Calculations on the (110) facet of WGeSi (space group No. 107) (6.9 Å thick film) with DFT-PBEsol (remark: doubtful) yield a DOS within ~0.2 eV of E$_F$ of 0.622 states/eV per atom. Calculations on substitutional F on the C site (F$_\text{C}$) in NbTaC (space group No. 12) (+1.5% (11-20) epitaxial strain, dopant fraction 1/8) with PET-MAD-S 1.6 (machine-learned potential) yield a ΔE$_{sub}$ of 0.31 eV. With DFT-PBE, we obtain for the (11-20) facet of Zn$_2$MgO$_3$ (space group No. 156) (8.0 Å thick film) (remark: doubtful: it includes the strain energy of another functional's geometry) a surface energy of 1.15 J m-2. Calculations on Ga substituting for Sn in AgSn2 (space group Fm-3m) (1 in 16) with r2SCAN+D3(BJ)+SOC (remark: doubtful: it includes the strain energy of another functional's geometry) yield a ΔE$_{sub}$ of 0.08 eV. With DFT-PBEsol, we obtain for the (11-20) facet of MgBC (space group No. 187) (8.5 Å thick film) a surface energy of 1.76 J m-2. Measurements on Zr (α (hcp), P63/mmc) find a mean surface energy of 1.9 J/m². Calculations on the (001) facet of Zr (space group No. 225) (6.7 Å thick film) with MS2 (remark: doubtful: it includes the strain energy of another functional's geometry) yield a surface energy of 1.60 J m-2. Calculations on a neutral S monovacancy (V$_\text{S}$) (site 2 of 3) in 6H-ZnS (simulation box of 36 atoms) with DFT-PBE yield a mean outward NN displacement Δr around the defect of -0.154 Å and a greatest distance moved by any host atom of 0.776 Å. Calculations on a sheet of YScCl6 (space group R3) (2 layers) with DFT (LDA) (remark: doubtful: the reference from which the result counts may be unsound) yield an IP of 8.38 eV. In the lab, Li2ZnGe (F-43m) shows a volume of 14.28 Å³/atom (diffraction). Calculations on Li2ZnGe (space group F-43m) with DFT (LDA) yield an atomic volume of 13.5 Å^3/atom. With SevenNet-0 (machine-learned potential), we obtain for Cs3Mg3BrCl8 (space group Cm) a bulk modulus of 19 GPa. Calculations on the (100) facet of RuCuBaAs$_2$ (space group No. 119) (8.3 Å thick film) with r2SCAN+rVV10 yield a DOS within ~0.2 eV of E$_F$ of 0.569 states/eV per atom. With DFT-PBEsol, we obtain for PdSeS (space group P21/c) an atomic volume of 19.7 Å^3/atom. Calculations on substitutional H on the C site (H$_\text{C}$) in Na$_5$C$_3$N$_6$ (space group No. 229) (1 in every 6 substituted) with DFT-PBE yield a ΔE$_{sub}$ of 6.84 eV. Calculations on a 2D form of ScGeSbTe$_4$ (space group No. 160) (1 ML) with RPBE (remark: doubtful) yield an IP of 4.68 eV. With DFT-PBEsol, we obtain for Mg2SiGeO6 (space group R3) a direction-averaged hole mass m$_h$ (harmonic mean) of 2.120 m₀. Calculations on PbLa$_2$S$_4$ (space group No. 122) with LAK yield a calculated largest spacing between adjacent energy levels near the Fermi level of 2.759 eV and a calculated occupied-unoccupied gap of 2.759 eV. Calculations on a 2D form of Sn$_3$ZrS$_8$ (space group No. 12) (1 ML) with PBE0@PBE yield an IP of 7.62 eV. With DFT-PBE, we obtain for the (010) surface of FeAsS (space group P21/c) (14.0 Å film) (remark: doubtful) an IP of 4.70 eV. With DFT-PBEsol, we obtain for the (001) facet of tetragonal CsO$_2$ (7.1 Å thick film) a mean distance to the closest neighbouring atom of 1.828 Å, a distance between the top and bottom atomic planes of the slab of 4.669 Å and a min. internuclear distance of 1.342 Å. With MACE-MPA-0 (machine-learned potential), we obtain for substitutional B on the C site (B$_\text{C}$) (site 2 of 2) in 4H-SiC (space group No. 186) (-1% (0001) epitaxial strain, dopant fraction 1/16) a ΔE$_{sub}$ of 1.79 eV. With DFT-PBE, we obtain for WTaN$_2$ (space group No. 25) an atomic volume of 10.6 Å^3/atom. Calculations on the (010) facet of BiScLi$_2$S$_4$ (space group No. 12) (3.8 Å thick film) with DFT-PBEsol yield a surface energy of 0.48 J m-2. With DFT (LDA), we obtain for substitutional O on the N site (O$_\text{N}$) (site 2 of 2) in delta-MoN (space group No. 186) (1 in every 16 substituted) a DOS within ~0.4 eV of E$_F$ of 0.379 states/eV per atom. With DFT-PBEsol, we obtain for the (11-20) facet of ordered In$_{0.5}$Al$_{0.5}$P$_{0.5}$As$_{0.5}$ (space group No. 160) (12.2 Å thick film) a surface energy of 0.63 J m-2. With DFT-HSE06, we obtain for InGa4P2Sb3 (space group Imm2) (remark: doubtful: it includes the strain energy of another functional's geometry) a mixing energy relative to In$_5$P$_2$Sb$_3$ and Ga$_5$P$_2$Sb$_3$ in the Imm2 structure of 14.24 meV atom⁻¹. With HSE06+D3(BJ), we obtain for the (11-20) facet of ordered In$_{0.4}$Ga$_{0.6}$P$_{0.2}$As$_{0.8}$ (space group No. 160) (6.1 Å thick film) a CBM depth below vacuum of 4.45 eV. With DFT-r2SCAN, we obtain for substitutional P on the O site (P$_\text{O}$) in Be$_2$KBO$_3$F$_2$ (space group No. 155) (1 in every 12 substituted) a total magnetization of the cell of 1 μ_B and a largest atomic spin magnetic moment of 0.214 μ_B. Calculations on a 2D form of TaS$_2$ with DFT (LDA) yield a workfunction of 6.19 eV. Calculations on a neutral O vacancy (4-fold site) in ScAlO3 (space group C2/m) (30-atom cell) with DFT-PBE yield a calculated largest spacing between adjacent energy levels near the Fermi level of 2.040 eV and a calculated occupied-unoccupied gap of 1.688 eV. With rev-vdW-DF2, we obtain for a Mo substitutional on vanadium (Mo_V) in CoVTe4 (space group P-6m2, hexagonal) (site fraction 1/4) a lattice parameter along the a axis of 3.599 Å, a lattice parameter c of 12.87 Å, an average distance from the impurity site to the 6 nearest atoms of 2.728 Å and a ΔV$_{atom}$/V$_{atom}$ of -0.501 %. Calculations on the (11-20) facet of Zn$_2$CdSSe$_2$ (space group No. 156) (10.1 Å thick film) with PBE+D3(BJ) yield an IP of 5.74 eV. Calculations on the (11-20) surface of AlCu (space group P-6m2) (5.6 Å film) with EAM (force field) yield a surface energy of 1.45 J m-2.